HSE03 predicts that the (10-10) surface of Mg5Bi [R32] (4.8 Å film) has a calculated E_g of 0.00 eV. DFT-HSE06 gives the (11-20) surface of MgHfAs2 [R3m] (3.8 Å film) a calculated E_g of 1.15 eV. DFT-r2SCAN gives the (010) surface plane of Ba1 La5 Sb6 [C2/m] (6.9-Å-thick slab) a calculated E_g of 0.00 eV. r²SCAN+SOC predicts that the (100) surface plane of Lu1 Pb2 [I4/mmm] (11.5-Å-thick slab) has a calculated E_g of 0.00 eV. PBEsol+DMFT gives the (001) surface of HfVGe [P4/nmm] (7.2 Å film) a calculated E_g of 0.00 eV. r²SCAN+rVV10 predicts that the (11-20) surface of PtAuBi2 [R-3m] (8.0 Å film) has a calculated E_g of 0.00 eV. HISS+SOC gives the (10-11) surface plane of calcium stannate (CaSnO3) [R-3] (18.2-Å-thick slab) a calculated E_g of 4.67 eV. In experiments on bulk CaSnO3 (R-3), the band gap is 4.4 eV (powder, optical absorption). DFT-PBEsol predicts that the (100) surface of BaIrNiSi2 [I-4m2] (4.0 Å film) has a calculated E_g of 0.00 eV. DFT-HSE06 gives Hg2SnGeAsP3 [P1] a calculated E_g of 0.33 eV. DFT (LDA) predicts that the (010) surface plane of Ga1 O2 Tl1 [Ima2] (4.0-Å-thick slab) has a calculated E_g of 2.20 eV. HSEsol predicts that Ca2 Cd1 O3 [P-3m1] has a calculated E_g of 3.75 eV. PBEsol+DMFT gives Co1 Zr2 [I4/mcm] a calculated E_g of 0.00 eV. In experiments on it, the band gap is 0 eV (a metal, no gap). DFT-HSE06 gives Br18 Mg3 Mn2 Sn1 [P-1] a calculated E_g of 0.75 eV. DFT-HSE06 predicts that a (001) film of HfNb2Ge (about 8 Å thick (on the ordered crystal's own axes), with V for the outermost Nb) has a calculated E_g of 0.00 eV. DFT-HSE06 predicts that Ir4 V3 W1 [Imm2] has a calculated E_g of 0.00 eV. DFT-HSE06 predicts that Ba1 Ga1 Ir1 O6 [P312] (remark: doubtful) has a calculated E_g of 1.01 eV. DFT-HSE06 predicts that Au3 In1 [Fm-3m] has a calculated E_g of 0.00 eV. WC predicts that Ge2 Ru6 Si1 [P-62m] has a calculated E_g of 0.00 eV. DFT-r2SCAN predicts that the (11-20) surface plane of La1 O6 Pt1 Sb1 [P312] (5.3-Å-thick slab) has a calculated E_g of 1.25 eV. DFT-r2SCAN predicts that Cr1 H6 Rb3 [Fm-3m] has a calculated E_g of 2.92 eV. HISS gives SnTe2 [P42/nmc] a calculated E_g of 0.65 eV. r²SCAN+rVV10 gives the (101) surface plane of silver(II) fluoride (AgF2) [I4/mcm] (11.1-Å-thick slab) a calculated E_g of 0.00 eV. When bulk AgF2 (alpha-AgF2, Pbca) is measured, the band gap is 2.2 eV (ceramic, spectroscopic ellipsometry). DFT-r2SCAN gives a sheet of Nb1 Pt1 S1 Se1 Te2 a calculated E_g of 0.00 eV. LDA+U predicts that vanadium oxydifluoride (VOF2) [Imm2] has a calculated E_g of 1.96 eV.